CaAl2Te4 [I422]; TASK; orientationally averaged effective hole mass (harmonic average) 0.536 m₀
LiAgAl₂ [P4/mmm, No. 123], on the lattice of PdAgAl2; HSEsol; density of states within about 0.2 eV of the Fermi energy 0.264 states/eV per atom; average electron speed at the Fermi level 9.399 10⁵ m/s
chalcopyrite-type ZnSnP₂, at 3 GPa; DFT (PBEsol); theoretical smallest direct gap 0.984 eV [measured: ZnSnP2 (I-42d) at ambient pressure: band gap = 1.45 eV (298 K)]
MnFe₂Si [Fm-3m, No. 225], -0.75% uniaxial strain along [001]; r²SCAN+SOC; total magnetic moment per atom 0.75 μ_B/atom [measured: unstrained MnFe2Si (Fm-3m): saturation moment per atom = 0.525 μB (magnetization)]
RbNaCdTe₂ [I-4m2, No. 119]; HSE06 hybrid DFT; E_form -0.92 eV/atom
ZrSi2 [Cmcm], at 12 GPa; DFT (PBEsol); density of states within about 0.2 eV of the Fermi energy 0.189 states/eV per atom
RbKS [F-43m]; HSE06 hybrid DFT; theoretical E_gap 3.09 eV
YZrSb₂ [R-3m, No. 166]; r²SCAN+SOC; theoretical E_gap 0.00 eV
Cd6TiO8 [Fm-3m]; r²SCAN+D3(BJ); theoretical E_gap 0.86 eV
Hf₄ZnGaN₂ [P-6m2, No. 187]; DFT (PBEsol) (remark: without LO-TO splitting); highest Γ-point phonon frequency 553 cm-1
TiVS4 [P2/m]; HSE06+D3(BJ); total magnetic moment per atom 0.17 μ_B/atom
RaSrMgMoO6 [F-43m]; HSE06 hybrid DFT; conduction-band effective mass 1.05 m₀
TiPtZn [P4/nmm, No. 129]; PET-MAD-S 1.6 (machine-learned potential) (remark: without LO-TO splitting); highest Γ-point phonon frequency 263 cm-1
ZnGaAlS₂O₂ [C2, No. 5], +2% biaxial strain in the (001) plane; HSE06 hybrid DFT; theoretical E_gap 2.48 eV
HfSb₂ [I4/mcm, No. 140]; r2SCAN meta-GGA; mean atomic volume 23.9 Å³ per atom [measured: HfSb2 (Pnnm): volume = 24.00 Å³/atom (diffraction)]
NaGaIn2F6 [R-3m]; DFT (PBEsol); bulk modulus B_0 49 GPa